First-principles data

| Crystal | Space group | System | Theory | Remark | Bulk modulus [GPa] | expt. |
|---|---|---|---|---|---|---|
| BaCuSF | P4/nmm | - | PBEsol | - | 70 | - |
| MgSnN2 | R-3m | - | PBEsol | - | 170 | - |
| BaAlSiH | P3m1 | - | PBEsol | - | 54 | - |
| MgZnO2 | P-4m2 | - | PBEsol | - | 133 | - |
| AgGaTe2 | I-42d | - | PBEsol | - | 49 | bulk modulus = 35.7 GPa (chalcopyrite) |
| bcc Ta | - | - | PBEsol | - | 210 | bulk modulus = 196 GPa (bcc) |
| rock-salt CaS | Fm-3m | +1% uniaxial strain along [001] | PBEsol | - | 60 | CaS (oldhamite, Fm-3m): bulk modulus = 56.7 GPa (isothermal, high-pressure XRD) |
| NbMo2B6 | R-3m | - | PBEsol | - | 308 | - |
| MgCd2S3 | P3m1 | - | PET-OMAD-S (machine-learned potential) | - | 58 | - |
| CuAu-type NaBi | - | - | PBEsol | - | 33 | - |
| half-Heusler TiNiSn | F-43m | - | PET-OMAD-S (machine-learned potential) | - | 125 | bulk modulus = 124.9 GPa |
| B2 CaCd | - | - | PBEsol | - | 36 | - |
| LiAu2Al | Fm-3m | - | PBEsol | - | 115 | - |
| B11 TiAg | - | - | PET-OMAD-S (machine-learned potential) | - | 111 | - |
| ZrSiTe | P4/nmm | - | PBEsol | - | 74 | bulk modulus = 40.9 GPa (single crystal, high-pressure single-crystal X-ray diffraction) |
| RbNa3Br4 | Pm-3m | - | PBEsol | - | 19 | - |
| TaWMoP3 | P3m1 | - | SevenNet-0 (machine-learned potential) | - | 221 | - |
| K | Fm-3m | - | PET-MAD-S 1.6 (machine-learned potential) | - | 3 | K (bcc, Im-3m): bulk modulus = 3.3 GPa |
| delafossite InCuO2 | R-3m | - | PET-OMAD-S (machine-learned potential) | - | 132 | - |
| ScAlN2 | C2/m | - | PET-OMAD-S (machine-learned potential) | - | 180 | - |
| InBPSb | P3m1 | - | PBEsol | - | 77 | - |
| Y4Se3S | Pm-3m | - | PBEsol | - | 92 | - |
| hexagonal La2O3 | P-3m1 | - | PET-OMAD-S (machine-learned potential) | doubtful: it relaxed to a cell whose proportions differ from the given one's by over 8% | 149 | bulk modulus = 113 GPa (powder, high-pressure equation of state) |
| pyrite-type RuS2 | Pa-3 | - | PBEsol | - | 197 | - |